Calculated properties

Compound & Space group & Case & Functional & Remark & Volume [Å³/atom] & observed \\
\hline
CsLi2Br3 & P-4m2 & - & r²SCAN+SOC & - & 30.0 & - \\
C2I4O2Pt2 & C2/c & pressure: 4 GPa & HSE06+D3(BJ) & - & 22.7 & - \\
Pd3C & P6322 & - & DFT (r2SCAN) & - & 13.1 & - \\
thallium tungsten bromide (Tl2WBr6) & Fm-3m & (111) plane strained biaxially by -3% & DFT (r2SCAN) & - & 29.5 & - \\
Mo2WIr3AlGe2 & Pm & - & DFT (r2SCAN) & - & 14.9 & - \\
KNi2S2 & I4/mmm & - & vdW-DF3-opt1 & - & 17.1 & volume = 18.44 Å³/atom (diffraction) \\
PtZnPb2O6 & R3 & - & DFT (r2SCAN) & - & 12.9 & - \\
Hg3STe2 & Imm2 & - & vdW-DF2 & - & 37.0 & - \\
intermetallic PdAuIn4 & P4/mmm & - & MS-PBEl & - & 22.6 & - \\
intermetallic TiCu2Al & Pm-3m & - & DFT (r2SCAN) & - & 13.6 & TiCu2Al (Fm-3m): volume = 13.66 Å³/atom (diffraction) \\
intermetallic FePd6Mn & P4/mmm & - & DFT (PBEsol) & - & 14.1 & - \\
B11 TiAu & P4/nmm & (001) plane strained biaxially by -1% & DFT-LDA & - & 15.9 & unstrained TiAu (Pm-3m): volume = 17.23 Å³/atom (diffraction) \\
YNiCu & Pmma & +2% biaxial strain in the (100) plane & DFT-LDA & - & 16.8 & - \\
C15 TaV2 & - & - & DFT (PBEsol) & - & 14.6 & volume = 15.29 Å³/atom (diffraction) \\
C12H6N2O2S & P2_1/c & pressure: 6 GPa & r²SCAN+D3(BJ) & doubtful: the cell isn't fully relaxed & 8.7 & C12H6N2O2S (P21/c) at ambient pressure: volume = 10.99 Å³/atom (120 K, diffraction) \\
zirconium nitride (Zr5N4) & I4/m & - & DFT (r2SCAN) & - & 13.5 & - \\
intermetallic V5Ga4 & I4/mmm & (001) plane strained biaxially by +0.75% & MACE-MPA-0 (machine-learned potential) & - & 14.3 & - \\
Rh4CuAl5 & P4/mmm & -2.4% biaxial strain in the (001) plane & SOGGA11 & - & 13.2 & - \\
MgGeN2 & R-3m & +1% uniaxial strain parallel to [1-100] & WC & - & 9.8 & - \\
Zr2Fe2GeSb & I-42d & - & MACE-MPA-0 (machine-learned potential) & - & 18.1 & - \\
WMnFeGa & F-43m & - & AM05 & - & 12.1 & - \\
Sn3SeTe2 & I4/mmm & pressure: 3 GPa & DFT (r2SCAN) & - & 29.0 & - \\
indium zinc vanadium fluoride (InZnVF6) & P312 & spin polarisation off & DFT-LDA & - & 14.5 & - \\
indium gallium aluminum antimonide (InGa2AlSb4) & P-42m & - & DFT (PBEsol) & - & 30.2 & - \\
Mn2Hg2SeTe3 & Cm & - & DFT (r2SCAN) & - & 32.2 & - \\
yttrium scandium indium nitride (Y2ScInN4) & I-4m2 & - & DFT (r2SCAN) & - & 13.4 & - \\
intermetallic BaBi2 & C2/m & - & BEEF-vdW & - & 41.5 & - \\
C4H9NO4Se & Pc & - & rVV10 & - & 9.8 & - \\
InBiSe2 & Cm & - & DFT (r2SCAN) & - & 28.7 & - \\
tungsten ruthenium nickel silicide (WRu3NiSi5) & P4mm & - & hybrid DFT (HSE06) & - & 12.3 & - \\
intermetallic MgMnRu2 & R-3m & - & DFT (PBEsol) & - & 13.3 & - \\
yttrium cobalt osmium germanide (YCoOsGe2) & I-4m2 & - & AM05 & - & 16.5 & - \\